Simulation summary

Ni4YbP2 (space group P42/mnm)
functional: hybrid DFT (HSE06)
remark: doubtful: it includes the strain energy of another functional's geometry
formation energy: -0.70 eV per atom

Ni2Rh7 (space group P-31m)
functional: r²SCAN+rVV10
formation energy: 0.05 eV per atom

Co10CrTi (space group P1)
functional: OFR2
remark: doubtful: it includes the strain energy of another functional's geometry
formation energy: 0.01 eV per atom

Ir2Mg2Si (space group P4/mbm)
functional: r²SCAN+SOC
formation energy: -0.57 eV per atom

TlGeSbBr6 (space group P312)
functional: PET-OMat-S (machine-learned potential)
formation energy: -0.82 eV per atom

InMgSiN3 (space group Cc)
functional: PET-MAD-S 1.6 (machine-learned potential)
formation energy: -0.93 eV per atom

GeSe2 (space group P41212)
functional: DFT (r2SCAN)
formation energy: -0.25 eV per atom
experimental value: GeSe2 (phase not stated): formation enthalpy -93.2 kJ/mol (298.15 K)

AlGaBaSeS3 (space group Aem2)
functional: DFT-PBEsol
formation energy: -1.31 eV per atom

In2PtIrMg4 (space group P-6m2)
functional: DFT-PBEsol
formation energy: -0.42 eV per atom

Ti8CuNi2Pt (space group I4/mmm)
functional: DFT-PBEsol
formation energy: -0.37 eV per atom

Ti2N (space group P-31m)
functional: r²SCAN+D3(BJ)
formation energy: -1.45 eV per atom
experimental value: Ti2N (P42/mnm): formation enthalpy -397.4 kJ/mol (handbook value quoted as experimental)

InAl3Cu2Au2Te8 (space group C2)
functional: vdW-DF3-opt2
remark: doubtful: it includes the strain energy of another functional's geometry
formation energy: -0.23 eV per atom

AuCaSrO2Cl (space group P2/m)
functional: hybrid DFT (HSE06)
formation energy: -2.18 eV per atom

In3NP2 (space group Imm2)
functional: PET-MAD-S 1.6+D3(BJ) (machine-learned potential)
formation energy: -0.21 eV per atom

Ni6HfGe6 (space group P6/mmm)
functional: BEEF-vdW
remark: doubtful: it includes the strain energy of another functional's geometry
formation energy: -0.30 eV per atom

Hg4CdSSe4 (space group I-4m2)
functional: vdW-DF2
remark: doubtful: it includes the strain energy of another functional's geometry
formation energy: -0.06 eV per atom

IrTa3Zr2 (space group P63/mmc)
functional: DFT-PBEsol
formation energy: -0.37 eV per atom

Si8Se3S (space group Cm)
functional: DFT (r2SCAN)
remark: doubtful: it includes the strain energy of another functional's geometry
formation energy: -0.22 eV per atom

Bi2IrSc4 (space group I4/mcm)
functional: SOGGA
remark: doubtful: it includes the strain energy of another functional's geometry
formation energy: -0.76 eV per atom

W2Si3C5 (space group Imm2)
functional: MACE-MPA-0 (machine-learned potential)
formation energy: 0.19 eV per atom

Sn2VS6 (space group R-3)
functional: r²SCAN+D3(BJ)
formation energy: -0.67 eV per atom

Ir2Hf2La (space group I4/mmm)
functional: vdW-DF
remark: doubtful: it includes the strain energy of another functional's geometry
formation energy: -0.92 eV per atom

Bi8PdZnRh2 (space group I4/mmm)
functional: hybrid DFT (HSE06)
formation energy: -0.23 eV per atom

SnCu3Sb (space group P21/m)
functional: AM05
remark: doubtful: it includes the strain energy of another functional's geometry
formation energy: 0.04 eV per atom

PtIr (space group P4/nmm)
functional: SevenNet-0 (machine-learned potential)
formation energy: 0.02 eV per atom

InCu2Ba (space group P63/mmc)
functional: DFT (LDA)
remark: doubtful: it includes the strain energy of another functional's geometry
formation energy: -0.14 eV per atom

Sc2SbBi (space group Pbcm)
functional: hybrid DFT (HSE06)
remark: doubtful: it includes the strain energy of another functional's geometry
formation energy: -1.01 eV per atom

Co5RuTa2 (space group Cmmm)
functional: N12
formation energy: -0.25 eV per atom

Au2SbF8 (space group C2/m), nanosheet, 1 layer
functional: r²SCAN+D3(BJ)
remark: doubtful: it includes the strain energy of another functional's geometry
formation energy: -1.59 eV per atom

NbHf2CN2 (space group I4mm)
functional: DFT (r2SCAN)
formation energy: -1.44 eV per atom

Na5HClF3 (space group Cm)
functional: DFT-PBEsol
formation energy: -1.99 eV per atom

In3AlSbTe3 (space group Immm)
functional: PET-MAD-S 1.6 (machine-learned potential)
formation energy: -0.29 eV per atom